Crystal & Symmetry & System & Theory & Remark & Result & lab value \\
\hline
GaSe & - & As substituting for Se in a sheet, 1 in 18 & HSE06@PBE & - & calculated widest band gap in the vicinity of the Fermi level 1.649 eV; calculated ε(lowest unoccupied) − ε(highest occupied) 0.649 eV; net spin magnetic moment per cell 1 Bohr magnetons; max. atomic spin moment m$_s$ 0.179 Bohr magnetons & - \\
pyrochlore calcium pyroniobate & - & $\mathrm{Zr_{Nb}}$ defect, 1 in 8 & DFT (PBEsol) & doubtful & calculated widest band gap in the vicinity of the Fermi level 2.564 eV & undoped Ca2Nb2O7 (phase not stated): band gap = 4.3 eV (powder) \\
silicon carbide (SiC) & P3m1, #156 & - & HSEsol & - & calculated widest band gap in the vicinity of the Fermi level 2.608 eV; calculated ε(lowest unoccupied) − ε(highest occupied) 2.608 eV & SiC (hexagonal, P63mc): band gap = 3.26 eV \\
4H-tin(IV) sulfide & - & - & DFT (r2SCAN) & - & calculated widest band gap in the vicinity of the Fermi level 1.374 eV; calculated ε(lowest unoccupied) − ε(highest occupied) 1.374 eV & band gap = 2.22 eV (4-layer polytype, optical absorption) \\